ordered NaTa$_{0.5}$Nb$_{0.5}$O$_{3}$ (Fm$\bar{3}$m, #225); DFT-PBE; Hill shear modulus: 107.0 GPa; VRH Young's modulus: 269.9 GPa; structural energy difference relative to the P4mm form: 3.82 meV per atom
ordered Sn$_{0.6}$Ge$_{0.2}$Si$_{0.2}$ (R3m, #160); GFN1-xTB (tight binding); Hill shear modulus: 18.72 GPa; VRH Young's modulus: 51.14 GPa; c$_{11}$: 92.22 GPa; c$_{12}$: 59.26 GPa; c$_{13}$: 43.47 GPa; c$_{33}$: 97.05 GPa
RuPtGeSi (Pmc2$_{1}$, #26); SevenNet-0 (machine-learned potential); Hill shear modulus: 26.50 GPa; VRH Young's modulus: 73.14 GPa
Fe$_{4}$N (Pm$\bar{3}$m, #221); DFT (LDA); Hill shear modulus: 121.8 GPa; VRH Young's modulus: 318.5 GPa; c$_{11}$: 457.1 GPa; c$_{12}$: 184.8 GPa; c$_{44}$: 113.1 GPa; maximum local spin moment: 2.818 Bohr magnetons [experiment: Young's modulus 159 GPa (powder, nanoindentation), ordered moment 2.01 μB (γ' antiperovskite, for Fe, face-centre site Fe II)]
Nb$_{2}$Ta$_{2}$HfN$_{5}$ (I4mm, #107); SevenNet-0 (machine-learned potential); Hill shear modulus: 106.7 GPa; VRH Young's modulus: 287.8 GPa; c$_{11}$: 444.2 GPa; c$_{12}$: 290.5 GPa; c$_{13}$: 226.8 GPa; c$_{33}$: 480.5 GPa
ordered Ca$_{0.5}$Sr$_{0.5}$SnO$_{3}$ (Pmm2, #25); DFT-PBE; Hill shear modulus: 64.49 GPa; VRH Young's modulus: 165.1 GPa; Poisson's ratio (Hill): 0.280; longitudinal acoustic velocity (polycrystalline average): 6.169 km s⁻¹; transverse elastic wave velocity in the polycrystal: 3.410 km s⁻¹
In3PAs2 (I-4m2); DFT (LDA) (remark: doubtful); Hill shear modulus: 27.46 GPa; VRH Young's modulus: 72.08 GPa; c$_{11}$: 106.6 GPa; c$_{12}$: 34.12 GPa; c$_{13}$: 51.88 GPa; c$_{33}$: 88.25 GPa
cubic perovskite MgAgF$_{3}$, on the lattice of NaMgF3; DFT-PBEsol; Hill shear modulus: 39.98 GPa; VRH Young's modulus: 104.6 GPa; c$_{11}$: 163.5 GPa; c$_{12}$: 54.45 GPa; c$_{44}$: 32.42 GPa